compound  space group  system  theory  remark  calculated electronic band gap [eV]  experimental value
TiCu2Al  P63/mmc  -  HISS  -  0.00  -
rhombohedral Y2Sc2AlN5  R3m  -  optB86b-vdW  -  0.16  -
hexagonal CuAl  P6/mmm  on the lattice of NiAl  r2SCAN-L  -  0.00  unstrained CuAl (body-centered orthorhombic): band gap 0 eV (metallic, no gap)
HgGaAlTe3Se  P1  -  PBE0  -  2.23  -
orthorhombic LaAuZn2Ga  F222  -  HSE06  -  0.00  -
half-Heusler ScPtSb  -  -1% biaxial strain in the (110) plane  HSE06  -  0.89  -
Si4GeSn3  Cmm2  +3% biaxial strain in the (001) plane  HSE06  doubtful  0.26  -
tetragonal Zn4STe3  I-42m  -  r2SCAN+D4+SOC  -  1.61  -
rock-salt MgSe  Fm-3m  at 6 GPa  PBEsol  -  1.89  MgSe (zinc blende, F-43m) at ambient pressure: band gap 4.05 eV (300 K)
cubic Mg3CdTe4  P-43m  -  N12-SX  -  2.78  Mg3CdTe4 (alloy, F-43m): band gap 2.8 eV (film)
AuCl  Cmme  -  DD-RSH-CAM  -  3.10  -
MgZn2O3  I4/mmm  -  B1WC  -  3.07  MgZn2O3 (alloy, P63mc): band gap 3.99 eV (film, optical transmission)
rhombohedral MgLu3O  R-3m  on the lattice of MgGd3O  optB88-vdW+U  -  0.00  -
tetragonal AuCu2SiS4  I-42m  -  HSE06  -  0.00  -
orthorhombic Na3Ba2CaP2Bi  Amm2  -  HISS  -  1.55  -
cubic CoAl2  Fm-3m  on the lattice of PtAl2  OFR2  -  0.00  -
Ti2NbMoN4  P-6m2  -  HSE12+SOC  -  0.00  -
trigonal Mg2Zn4S5Te  P3  -  HSE06  -  3.31  -
rhombohedral C5P4  R3c  -  r2SCAN  -  2.82  -
monoclinic AgAuS2  C2/m  -1% uniaxial strain along [100]  r2SCAN+D3(BJ)  -  0.00  -
CaPdF6  Fm-3m  +3% biaxial strain in the (111) plane, other dimensions held  PBEsol  -  1.90  -
GaAlAs2  Pmc21  -  HSE06  -  1.76  -
hexagonal SrCuBi  P63/mmc  -  SCAN  -  0.00  -
Cu4Zn2Ge2Se5S3  P1  -  GW (G0W0 from HSE06)  -  1.46  -